DFT results

With PBE, we obtain for a (112̄0)-oriented Ni2In-type MnNiGe surface (6.1 Å film) a net moment of 1.1 μB per atom.

With PBE, we obtain for a (0001)-oriented hcp Ni surface (4.1 Å film) a net moment of 0.7 μB per atom.

Calculations on the (0001) surface of Mn3Sn (P63/mmc) (4.2 Å film) with RPBE yield a net moment of 2.3 μB per atom.

With PBEsol, we obtain for a (101̄0)-oriented PtCrSb₂ surface (P3̄m1) (14.3 Å film) a net moment of 0.8 μB per atom.

Calculations on a (010)-oriented CrZn₂Te₃ surface (Imm2) (19.8 Å film) with revPBE yield a net moment of 0.7 μB per atom.

Calculations on a sheet of CrSiTe3 (R-3) (1 layer) with PBE+D3(BJ) yield a net moment of 0.6 μB per atom.

With LDA, we obtain for NaSr₃IrO₆ (R3̄c) a net moment of 0.1 μB per atom.

With PBEsol, we obtain for a (111) surface slab of Fe (about 10 Å thick) (remark: doubtful) a net moment of 0.2 μB per atom.

Calculations on a (001) surface slab of Sr₂CuO₄ (about 12 Å thick (on the ordered crystal's own axes), with Ca for the outermost Sr) with LDA yield a net moment of 0.0 μB per atom.

Calculations on a (110)-oriented surface of tetrataenite (FeNi) (3.5 Å film) with r2SCAN yield a net moment of 1.9 μB per atom.

Calculations on MnNiAlSi (F-43m) with LDA yield a net moment of 0.1 μB per atom.

With PBEsol, we obtain for a (100)-oriented CoFe surface (Cmmm) (6.9 Å film) a net moment of 2.3 μB per atom.

Calculations on a (0001)-oriented CoTiO₃ surface (R3̄) (14.0 Å film) with PBE yield a net moment of 0.6 μB per atom.

With PBEsol, we obtain for a (110)-oriented FeNi₃B₂ surface (Fmm2) (7.2 Å film) (remark: not the ground state) a net moment of 0.4 μB per atom.

With PBE, we obtain for a (110) surface slab of TiN (about 9 Å thick, with Ta for the outermost Ti) (remark: doubtful) a net moment of 0.1 μB per atom.

With LDA, we obtain for an isolated sheet of CoI₂ (P3̄m1) (1 layer) a net moment of 0.5 μB per atom.

Calculations on a (110)-oriented Heusler MnAu₂Al surface (9.0 Å film) with LDA yield a net moment of 1.0 μB per atom.

With r²SCAN+rVV10, we obtain for spinel ZnCr2S4 (Fd-3m) a net moment of 0.9 μB per atom. In the lab, it shows a saturation moment per atom of 0.8571 μB (single crystal, in a saturating field, 1.5 K, pulsed-field magnetisation).

Calculations on an isolated sheet of tolbachite (CuCl₂) (3 layers) with r²SCAN+D3(BJ) yield a net moment of 0.3 μB per atom.

With PBE, we obtain for Mn₃Co₃AsSbP (P6̄) a net moment of 1.1 μB per atom.

With optB86b-vdW, we obtain for PtCo₃ (Cmmm) a net moment of 1.3 μB per atom.

Calculations on a (112̄0)-oriented VSe surface (P6₃/mmc) (7.3 Å film) with HSE03 (remark: not the ground state) yield a net moment of 1.3 μB per atom.

Calculations on a (111)-oriented Cu3Au-type Ni₃Pt surface (4.2 Å film) with revPBE yield a net moment of 0.7 μB per atom.

With PBE+U, we obtain for VMnO₃ (R32) a net moment of 1.2 μB per atom.